r²SCAN+SOC run on AlCdLa3S7 (space group No. 173), neutral Li interstitial defect, 24-atom supercell finished: computed largest Eg near the Fermi energy = 2.698 eV, computed electronic gap between occupied and empty levels = 0.000 eV
DFT (PBEsol) run on wakefieldite (VYO4), vanadium-site Al, on 1 of 6 sublattice sites finished: computed largest Eg near the Fermi energy = 2.666 eV, computed electronic gap between occupied and empty levels = 0.000 eV; vs observed: undoped VYO4 (zircon, I41/amd): band gap = 3.8 eV (single crystal, optical absorption and reflectance)
HSE06 hybrid DFT run on AuRbSe (space group No. 63), Au-site Pb, on 1 of 8 sublattice sites finished: computed largest Eg near the Fermi energy = 1.123 eV, computed electronic gap between occupied and empty levels = 0.950 eV, net spin magnetisation per cell = 1 μ_B, highest spin magnetic moment among all atomic sites = 0.240 μ_B
CAM-B3LYP run on GaAl2P3 (space group P63mc) finished: computed largest Eg near the Fermi energy = 5.123 eV, computed electronic gap between occupied and empty levels = 5.123 eV
r2SCAN meta-GGA run on Zn2GeSiN4 (space group No. 82), Ge-site Bi, on 1 of 4 sublattice sites finished: computed largest Eg near the Fermi energy = 1.117 eV, computed electronic gap between occupied and empty levels = 0.027 eV
HSE06 hybrid DFT run on H4MnO2Br2 (space group No. 12), neutral H vacancy, 36-atom supercell (remark: not the ground state; doubtful) finished: computed largest Eg near the Fermi energy = 2.044 eV
HSE06 hybrid DFT run on InGeS3, Te substituting for S in a sheet, 16.7% Te finished: computed largest Eg near the Fermi energy = 2.238 eV, computed electronic gap between occupied and empty levels = 2.238 eV
r²SCAN+rVV10 run on Ga2Al4P3As3 (space group Pm), Te substituting for As (site 3 of 3), 1 in 6 finished: computed largest Eg near the Fermi energy = 1.701 eV, computed electronic gap between occupied and empty levels = 0.000 eV
B1WC run on SnHf3O8 (space group No. 3) finished: computed largest Eg near the Fermi energy = 5.239 eV, computed electronic gap between occupied and empty levels = 5.239 eV
HSE06 hybrid DFT run on GeBi2Te4 (space group No. 166), Ge-site Be, on 1 of 4 sublattice sites finished: computed largest Eg near the Fermi energy = 1.106 eV, computed electronic gap between occupied and empty levels = 1.106 eV; vs observed: undoped GeBi2Te4 (R-3m): band gap = 0.2 eV
evGW@r²SCAN run on Zn7MgS7Te (space group No. 1) finished: computed largest Eg near the Fermi energy = 2.729 eV, computed electronic gap between occupied and empty levels = 2.729 eV
HSE06 hybrid DFT run on Cs2Ag2ZrS3Se (space group P1) finished: computed largest Eg near the Fermi energy = 2.988 eV, computed electronic gap between occupied and empty levels = 2.988 eV
HSE06 hybrid DFT run on SnGeSe2 (space group No. 8), neutral Ge vacancy (site 1 of 4), 48-atom supercell finished: computed largest Eg near the Fermi energy = 0.211 eV, computed electronic gap between occupied and empty levels = 0.000 eV
HSE06 hybrid DFT run on V2MnBr6 (space group C2/m) (remark: not the ground state) finished: computed largest Eg near the Fermi energy = 3.406 eV, computed electronic gap between occupied and empty levels = 3.406 eV, highest spin magnetic moment among all atomic sites = 4.664 μ_B
HSE06 hybrid DFT run on NbTaSc2O8 (space group No. 71), O-site N (next to 2 Sc and 1 Ta), with 12.5% nitrogen finished: computed largest Eg near the Fermi energy = 1.534 eV, computed electronic gap between occupied and empty levels = 1.534 eV, net spin magnetisation per cell = 1 μ_B, highest spin magnetic moment among all atomic sites = 0.634 μ_B
HSE06 hybrid DFT run on Mg2SiTe4 (space group No. 121), Te-site Sb, on 1 of 20 sublattice sites finished: computed largest Eg near the Fermi energy = 1.425 eV, computed electronic gap between occupied and empty levels = 1.425 eV, net spin magnetisation per cell = 1 μ_B, highest spin magnetic moment among all atomic sites = 0.328 μ_B